According to BLYP, LiMgPO4 (Pnma, no. 62) (remark: of the electrons alone, at long wavelengths) has an index of refraction of 1.62 and a linear birefringence of 0.0193. At the BLYP level, orthorhombic Cs2SO4 (remark: the highest of several in any direction) shows a νLO(Γ) of 1066 cm⁻¹. According to revPBE, KGaSnSe4 (I222) has a formation energy per atom of -0.71 eV per atom. At the DFT (PBEsol) level, ErAu2 (I4/mmm, no. 139) shows a formation energy per atom of -0.90 eV per atom. According to PBE+D3, AlCl3 (C2/m, no. 12) has a lattice parameter a of 5.942 angstrom, a b-axis length of 10.285 angstrom, a c of 6.194 angstrom and a β of 108.18 deg. Experimentally, AlCl3 (C2/m) has a = 5.914, b = 10.234, c = 6.148 Å (diffraction structure refinement, on the paper's own axes). According to DFT-LDA, Ce6Si4S17 (P-1, no. 2) has a cell volume per atom of 21.7 Å³/atom. In experiments on it, the volume is 23.41 Å³/atom (diffraction). At the revTPSS level, skutterudite CoAs3 shows a G (polycrystalline average) of 91.3 GPa, a polycrystalline elastic modulus E of 220 GPa, a Poisson coefficient ν in the isotropic approximation of 0.202, an elastic tensor component C11 of 266 GPa, an elastic tensor component C12 of 51.5 GPa and an elastic tensor component C13 of 51.5 GPa. According to DFT (PBE), TmPO4 (I41/amd) has a bulk modulus K of 142 GPa. When it is measured, the bulk modulus is 144 GPa (zircon, 300 K, high-pressure XRD).